δ-YH₂ [Fm3̄m]; vdW-DF2; V/N 12.3 Å^3/atom; vs measured: volume 11.71 Å³/atom (diffraction)